DFT results

r2SCAN+SOC run on N4RuTiV2 in P-3m1, No. 164 finished: formation energy = -0.93 eV per atom
MACE-MPA-0 (machine-learned potential) run on Se3Ti2 in R-3c, No. 167, +1% (0001) biaxial strain finished: energy relative to the unstrained cell = 1.388 meV/atom, mean in-plane stress, positive in tension = 1.046 GPa
SevenNet-0 (machine-learned potential) run on CoNiSn4 in P4/mmm, No. 123 (remark: without LO-TO splitting) finished: highest zone-center phonon frequency = 148 cm⁻¹
HSE06 run on RuSr2 in Fm-3m, No. 225 finished: highest zone-centre vibration of the computed cell = 150.4 cm⁻¹
r2SCAN run on Pb4MgS5 in R-3m finished: lowest optical phonon at the zone centre (negative if imaginary) = 31.99 cm⁻¹
r2SCAN run on CoLa2Sn in R3m, No. 160 finished: density = 7.415 g/cm³, mean distance to the nearest neighbour = 2.894 Å, lattice constant a = 4.620 Å, lattice constant c = 16.56 Å, mean distance from the Sn site to its 3 nearest neighbours = 2.683 Å
r2SCAN run on BIn2NP2 in Cm, No. 8 finished: formation energy = -0.17 eV per atom
PBEsol run on Ag2In2S3Se3Zn2 in P1, No. 1 (remark: doubtful: it relaxed to a cell whose proportions differ from the given one's by over 8%) finished: bulk modulus = 61 GPa
PBEsol run on BeCd3S2Te2 in Fmm2, No. 42 finished: formation energy = -0.51 eV per atom
TASK run on scheelite-type MoO4Sr, -0.75% (001) biaxial strain finished: computed band gap = 4.63 eV
r2SCAN-L run on MgS3TeZn3 in P3m1, No. 156 finished: computed band gap = 0.48 eV
HSE06 run on AlCo6In2Sc3 in C2/m, No. 12 finished: computed band gap = 0.00 eV
mBEEF run on MgPd3Sc2 in P4/mmm, No. 123, [110] axis strained uniaxially by +2.4% (remark: doubtful) finished: density of states within about 0.2 eV of the Fermi level = 0.461 states/eV per atom
TASK run on B7N4P3 in I-4m2, No. 119 finished: mean electron effective mass = 0.78 electron masses
PBEsol run on Ba2NaSr in F-43m, No. 216, with the lattice vectors of Ba2SrCa finished: resistivity at 300 K = 110.2 μΩ cm
r2SCAN run on S3Y2 in P-3m1, No. 164 finished: volume = 23.5 Å³ per atom [experiment: S3Y2 (P21/m): volume = 23.57 Å³/atom (293 K, diffraction)]
r2SCAN run on CsN4RbV2 in F-43m, No. 216, [110] axis strained uniaxially by +1% finished: lowest optical phonon at the zone centre (negative if imaginary) = 61.74 cm⁻¹
LDA run on AlCu4Ta in F-43m, No. 216 finished: volume = 12.5 Å³ per atom
PBEsol run on Ir5Nb3 in Amm2, No. 38 finished: elastic Debye temperature = 403.0 K
rigid-ion Morse (force field) run on Ge4O9Sr in C2, No. 5 finished: lowest optical phonon at the zone centre (negative if imaginary) = 51.46 cm⁻¹
HSE06 run on layered LiNbO2, +0.8% (11-20) biaxial strain finished: computed smallest direct gap = 2.333 eV
PET-OMAD-S (machine-learned potential) run on Sc2Te3 in C2/c, No. 15 (remark: without LO-TO splitting) finished: highest zone-center phonon frequency = 250 cm⁻¹
PBEsol run on AlN in F-43m finished: computed band gap = 3.19 eV [experiment: band gap = 5.34 eV (zincblende)]
PBEsol run on Pt2Ge in I4/mmm, on the lattice of Pt2Si finished: resistivity from phonons at 300 K (in the basal plane) = 5.732 μΩ cm, resistivity from phonons at 300 K (along c) = 3.915 μΩ cm, electron-phonon coupling constant λ = 0.297, electrons' mean free path at 300 K = 30.99 nm